Calculated properties

DFT-LDA run on GaS in R-3m, two-dimensional (2D) nanosheet, 2-layer finished: VBM depth below vacuum = 5.98 eV; vs measured: GaS (P63/mmc): ionisation energy = 6.5 eV (ultraviolet photoemission in ultrahigh vacuum)
HSE run on wurtzite AlAs in P6_3mc, (11-20)-oriented surface, film thickness 8.0 Å finished: VBM depth below vacuum = 5.98 eV; vs measured: AlAs (F-43m): ionisation energy = 6 eV
r²SCAN run on Ga3AlN4 in Cm, (010)-oriented surface, film thickness 8.0 Å finished: VBM depth below vacuum = 6.00 eV
GGA-PBEsol run on Ag4TiS4 in I-42m, (100) surface, 8.8 Å film finished: VBM depth below vacuum = 5.32 eV
RPBE run on Ga2AlP2Sb, thin film exposing the (11-20) face, thickness t ≈ 8 Å (ordered-cell indices), As substitution at the outermost Sb sites finished: VBM depth below vacuum = 5.10 eV
DFT-LDA run on rhombohedral CrCl3, two-dimensional (2D) nanosheet, 2-layer finished: VBM depth below vacuum = 6.64 eV
PW91 run on InAlAsSb in R3m, (11-20)-oriented surface, film thickness 4.4 Å finished: VBM depth below vacuum = 5.10 eV
r²SCAN+D3(BJ) run on AlIn3Se4 in P1, two-dimensional (2D) nanosheet, 4-layer (remark: doubtful) finished: VBM depth below vacuum = 5.60 eV
GGA-PBEsol run on HfZrO4 in P2_1/c, (001)-oriented surface, film thickness 8.1 Å finished: VBM depth below vacuum = 6.47 eV
vdW-DF-cx run on SnBiSbSe4 in R3m, two-dimensional (2D) nanosheet, 2-layer (remark: doubtful) finished: VBM depth below vacuum = 5.52 eV
GGA-PBE run on Ga3AlAs4 in P3m1, (11-20)-oriented surface, film thickness 6.1 Å finished: VBM depth below vacuum = 5.35 eV
HSE06+D3(BJ) run on beta-GaSe in P63/mmc, sheet, 3 layers finished: VBM depth below vacuum = 5.75 eV; vs measured: GaSe (P-6m2): ionisation energy = 5.4 eV (ultraviolet photoemission in ultrahigh vacuum)